First-principles data

[r2SCAN+D3(BJ)] strontium dioxide (SrO2) (No. 63): volume = 17 Å^3/atom [experiment: SrO2 (I4/mmm): volume = 13.76 Å³/atom (diffraction)]
[r2SCAN meta-GGA] LaRuIrAs2 (No. 119): volume = 19 Å^3/atom
[r2SCAN+rVV10] RhPtAg (P2/m): volume = 15 Å^3/atom
[HISS] PdPtSi4 (No. 43): volume = 16 Å^3/atom
[MACE-MPA-0 (machine-learned potential)] CuAg3Al4O8 (No. 166): volume = 11 Å^3/atom
[DFT (PBEsol)] V5Pt4Ni (No. 123): volume = 13 Å^3/atom
[r2SCAN+D4] Cu3Al (P3m1): volume = 12 Å^3/atom
[DFT (PBEsol)] Au5Sn4 (No. 87): volume = 23 Å^3/atom
[r2SCAN meta-GGA] ZrNbW2N4 (No. 187): volume = 11 Å^3/atom
[DFT (PBEsol)] VCo3Ni2 (C2/m) (remark: doubtful): volume = 11 Å^3/atom
[DFT (PBEsol)] SnPb5S3Se3 (No. 8): volume = 27 Å^3/atom
[rev-vdW-DF2] Sn3S2Se4 (No. 12): volume = 25 Å^3/atom